At the hybrid DFT (HSE06) level, rhombohedral lanthanum ferrite shows a largest atomic spin magnetic moment of 4.250 μ_B. As measured, LaFeO3 (orthorhombic perovskite, Pnma) has an ordered moment of 4.6 μB (for Fe).